NaLaYAg in P4mm
functional: PBEsol
remark: without LO-TO splitting
top zone-centre optical mode: 169 cm^-1

LaNi2Mg in R-3m, using the LaNi2In cell parameters
functional: optB88-vdW
D(E) averaged from about 0.2 eV below to about 0.2 eV above EF: 0.633 states/eV per atom
Fermi velocity averaged over the Fermi surface: 3.551 10⁵ m/s

L12 Co3Al
functional: optB88-vdW
total magnetic moment per atom: 0.95 μB per atom

LaCuS2 in P3m1
functional: BEEF-vdW
volume per atom: 23.5 Å³ per atom
expt.: LaCuS2 (P21/c): volume 20.86 Å³/atom (diffraction)